[GW (G0W0@PBE)] 4H-ZnS (P63mc): calculated Eg^dir = 3.379 eV; vs experimental value: band gap = 3.85 eV (4H)
[DFT-PBEsol] strontium calcium ruthenium oxide SrCaRu2O6 (I-42m), uniaxially strained by +3% along [110]: magnetic moment = 0.07 μ_B/atom
[DFT-PBEsol] BaHfNi4Al6 intermetallic (P6/mmm), under biaxial strain of -1.2% in the (0001) plane: volume = 15.6 A^3/atom
[DFT-PBE] Ga2Al2BP5 (R3m), -4.5% uniaxial strain along [11-20], other dimensions held: reciprocal of the direction-averaged inverse hole effective mass = 0.297 mₑ, strain energy per atom = 20.31 meV atom⁻¹, longitudinal stress in uniaxial tension (+) or compression (−) = -7.870 GPa
[PBE+D4] InAlHgTe2Se2 (C2): calculated bandgap energy = 0.81 eV
[PET-OMat-S+D3(BJ) (machine-learned potential)] 2H-SiC (P63mc), +1% biaxial strain in the (0001) plane: volume = 10.5 A^3/atom; vs experimental value: unstrained SiC (P63mc): volume = 10.34 Å³/atom (diffraction)
[PET-OMAD-S (machine-learned potential)] Lu2In3Al3 intermetallic (Pmm2): volume = 20.7 A^3/atom
[WC] Ba2STe (R-3m), +1.5% biaxial strain in the (0001) plane, other dimensions held: calculated bandgap energy = 1.62 eV
[DFT-PBE] niobium oxide NbO2 (I41/amd): density of electronic states g(E) within roughly 0.2 eV on either side of the Fermi level = 0.245 states/eV per atom
[revPBE] silver chloride AgCl (P63mc): lowest zone-center optical phonon frequency (negative if imaginary) = 22.87 1/cm
[DFT (LDA)] trigonal Te: bulk elastic modulus = 41 GPa; vs experimental value: bulk modulus = 23 GPa (298 K)
[DFT-PBEsol] tungsten oxide WO3 (P4/nmm): calculated bandgap energy = 0.53 eV; vs experimental value: WO3 (P21/c): band gap = 2.7 eV (indirect)